First-principles data

* Ti3Te (space group Pm-3n), +2% uniaxial strain along [001]: DFT-r2SCAN density of states within about 0.2 eV of the Fermi energy 1.423 states/eV per atom, E_strained − E_unstrained 3.895 meV atom⁻¹, uniaxial normal stress (compression negative) 3.313 GPa
* Heusler TiCo2Al, +3% uniaxial strain along [001], other dimensions held: DFT (LDA) magnetic moment 0.1 μB/atom [observed: unstrained TiCo2Al (Fm-3m): saturation moment per atom 0.185 μB]
* Rh4Cu3Ag2 (space group Imm2): vdW-DF density of states within about 0.2 eV of the Fermi energy 1.218 states/eV per atom
* NbOBr3 (niobium oxytribromide) (space group Aem2): MS1 electron band mass 2.65 m0
* CeOF (cerium oxyfluoride) (space group P4/nmm): DFT-PBEsol (remark: doubtful) density of states within about 0.2 eV of the Fermi energy 1.868 states/eV per atom
* Pd3Pt3Si8 (space group P2/m): PET-OMat-S (machine-learned potential) (remark: without LO-TO splitting) highest-frequency Γ mode without LO–TO splitting 367 1/cm
* Ga7AlTeSe7 (space group P3m1), at 4 GPa: HSE06+D3 calculated E_gap 1.1 eV
* AgCu2O4 (space group Imma): MACE-MPA-0 (machine-learned potential) total energy with respect to the P-1 configuration with 67% unlike-atom pairs 34.56 meV atom⁻¹
* RuSi (ruthenium monosilicide) (space group Pmmn): PBEsol+DMFT largest lasting magnetic moment of any d shell in the paramagnetic regime 0.081 μ_B, instantaneous d-shell moment (maximum over sites) 1.441 μ_B, mass enhancement m*/m 1.140
* Ti4VIn3 (space group I4/mmm): DFT-PBEsol (remark: without LO-TO splitting) highest-frequency Γ mode without LO–TO splitting 276 1/cm
* Fe5PtPdNi (space group Immm): EAM (force field) transverse sound velocity v_t of the polycrystalline aggregate 1.968 km s⁻¹, θ_D from the mean sound velocity 287.2 K
* La6AgAuO12 (space group C2/m): DFT-HSE06 calculated smallest direct gap 2.652 eV
* VRu3 (space group P6_3/mmc), +5.4% shear strain between [0001] and [11-20]: DFT-r2SCAN average nearest-neighbor distance 2.545 Å, d_min(Ru–first shell) 2.533 Å, first-shell Ru bond distance (max.) 2.760 Å
* CH3Br (space group Cmc21): HSE06+D3 electron band mass 0.75 m0
* BaZrF6 (barium hexafluorozirconate) (space group Fm-3m), -1.5% biaxial strain in the (110) plane: DFT-HSE06 calculated smallest direct gap 9.170 eV, median optical transition energy 14.85 eV, E_strained − E_unstrained 2.909 meV atom⁻¹, ⟨σ_∥⟩ (tension positive) -1.061 GPa
* Cu2Au2In3Sn (space group Pmm2): DFT (LDA) density of states within about 0.2 eV of the Fermi energy 0.321 states/eV per atom
* Ag3Cu3P2S8 (space group P1): DFT-HSE06 formation energy from the elements -0.3 eV/atom
* PtAg2Sn4 (space group C2/m): DFT-HSE06 density of states within about 0.2 eV of the Fermi energy 0.256 states/eV per atom, modulus of rigidity (Hill average) 30.46 GPa, Hill-averaged Young's modulus 80.69 GPa, Hill-averaged Poisson ratio 0.324, longitudinal sound speed in the polycrystalline material 3.542 km s⁻¹, transverse sound velocity v_t of the polycrystalline aggregate 1.806 km s⁻¹
* In3Al2N4Sb (space group R3m), at 1.5 GPa: DFT (LDA) V/N 16 A^3/atom
* Pb4CdSe2Te3 (space group I4mm): LC-ωPBE+SOC calculated smallest direct gap 2.840 eV
* NbMo2CrN2 (space group P4mm), +3% biaxial strain in the (001) plane: SevenNet-0 (machine-learned potential) E_strained − E_unstrained 17.74 meV atom⁻¹, ⟨σ_∥⟩ (tension positive) 8.244 GPa
* CoAgCuAl5 (space group P3m1): DFT-PBEsol formation energy from the elements -0.2 eV/atom
* BaSrLaTaO6 (space group Cm), -1.5% uniaxial strain along [001]: MACE-MPA-0 (machine-learned potential) E_strained − E_unstrained 1.746 meV atom⁻¹, uniaxial normal stress (compression negative) -2.306 GPa
* Rb2InBiCl6 (space group Fm-3m): MGGAC strong optical absorption onset E_onset at 10 μm⁻¹ 2.455 eV, reflectance (589 nm) 15.92 %, real refractive index (589 nm) 2.279, absorption index k at 589 nm 0.301, real refractive index (193 nm) 1.626, absorption index k at 193 nm 0.792